compound	space group	case	functional	remark	result	experiment
tetragonal OS6Sn2Sr2Zn	P-421m	-	optB86b-vdW	-	ΔH_f -1.30 eV atom⁻¹	-
orthorhombic EuLiPSe4	Ama2	-	HSE06+D3	in its own antiferromagnetic order	total magnetic moment per atom 0.00 μB per atom	-
cubic O7Ti2Yb2	Fd-3m	-	DFT (r2SCAN)	-	E_iso 281 GPa; orientation-averaged Poisson's ratio 0.278; second-order elastic constant C11 373 GPa; second-order elastic constant C12 129 GPa; second-order elastic constant C13 129 GPa; second-order elastic constant C33 373 GPa	-
orthorhombic EuGa2Se4	Fddd	-	vdW-DF-cx	-	site-resolved spin magnetic moment of Eu 6.80 μ_B	-
farringtonite Mg3(PO4)2	P21/c	-	AM05	-	atomic volume 12.5 Å³ per atom	volume = 12.24 Å³/atom (296 K, diffraction)
double perovskite Ba2GdNbO6	I4/m	-	r²SCAN+rVV10	-	atomic volume 15.2 Å³ per atom	volume = 15.33 Å³/atom (diffraction)
wurtz-kesterite Li2Se4SnZn	-	-	HSE06+D3	-	theoretical energy band gap 2.70 eV	band gap = 2.0 eV (monoclinic)
Bi7O5F11	C2	on the r2SCAN structure	G0W0 from r²SCAN, plus r²SCAN's shift by spin-orbit coupling	-	theoretical minimum direct energy gap 5.49 eV	band gap = 4.05 eV (UV-vis diffuse reflectance)